Calculated properties

hexagonal perovskite barium nickelate (ε_[0001] = -3%, uniaxial) was studied in HSE06, where its computed band gap E_g equals 3.30 eV. orthorhombic PdAg5 intermetallic (space group Cmmm) was studied in MS-B86bl, where its computed band gap E_g equals 0.00 eV. Within HSE06, SrLaIr (space group Cmcm) (on the lattice of SrLaCo) is found to have a computed band gap E_g of 0.00 eV. Y2Sc2InN5 (space group R3m) was studied in HISS, where its computed band gap E_g equals 2.09 eV. Within HSE06, trigonal WNbMo4 intermetallic (space group P-3m1) is found to have a computed band gap E_g of 0.00 eV. Within v2-sregTM, cubic Sr6SnPbNF (space group F-43m) (at the lattice parameters of Ca6SnPbNF) is found to have a computed band gap E_g of 0.00 eV. triclinic InHSe (space group P-1) was studied in r²SCAN+D3(BJ)+SOC, where its computed band gap E_g equals 1.76 eV. perovskite potassium zinc fluoride (+1.5% (001) biaxial strain) was studied in DD-RSH-CAM, where its computed band gap E_g equals 10.41 eV. tetragonal strontium tin sulfide Sr4SnS5 (space group I4/mmm) was studied in DD-RSH-CAM, where its computed band gap E_g equals 1.36 eV. Lu2TiNbGe2 (space group P-4m2) was studied in HSE06, where its computed band gap E_g equals 0.00 eV. tetragonal sodium gallium bromide Na4GaBr5 (space group I4/m) was studied in PBEsol+SOC, where its computed band gap E_g equals 2.91 eV. Within HSE06, trigonal magnesium cadmium mercury sulfide MgCd3Hg2S6 (space group P3m1) (under uniaxial strain of +1.6% in the [11-20] direction, other dimensions fixed) is found to have a computed band gap E_g of 1.31 eV. TaAg (space group C2/m) was studied in r2SCAN, where its computed band gap E_g equals 0.00 eV. rhombohedral Sc2TeS (space group R3m) (-2% (11-20) biaxial strain) was studied in HSE06, where its computed band gap E_g equals 0.00 eV. Within HISS, tetragonal HfPd6In intermetallic (space group P4/mmm) is found to have a computed band gap E_g of 0.00 eV. MgPd5 (space group P-62m) was studied in HSE06, where its computed band gap E_g equals 0.00 eV. Within WC, rhombohedral magnesium zinc sulfide Mg3ZnS4 (space group R-3m) (at the lattice parameters of Mg3ZnSe4) is found to have a computed band gap E_g of 1.53 eV. Mg2TiO4 (space group P-3m1) was studied in evGW0@r²SCAN, where its computed band gap E_g equals 7.40 eV. monoclinic Cd5ZnSe2S2Te2 (space group Cm) was studied in HSE06, where its computed band gap E_g equals 1.39 eV. Within HSEsol, TaAs (space group I41md) (at 8 GPa) is found to have a computed band gap E_g of 0.00 eV. Within MGGAC, AlAsO4 (space group P21) (on the lattice of AlPO4) is found to have a computed band gap E_g of 5.66 eV. Within PBEsol+D3(BJ), ilmenite-type MgGeO3 (space group R-3) is found to have a computed band gap E_g of 3.90 eV. Measurements on MgGeO3 (Pbca) find an optical gap of 5.68 eV (polycrystal, 295 K, diffuse reflectance). Within DSH, LiMgGaO3 (space group Imm2) is found to have a computed band gap E_g of 6.77 eV. ilmenite-type zinc metasilicate was studied in r²SCAN+rVV10, where its computed band gap E_g equals 4.77 eV.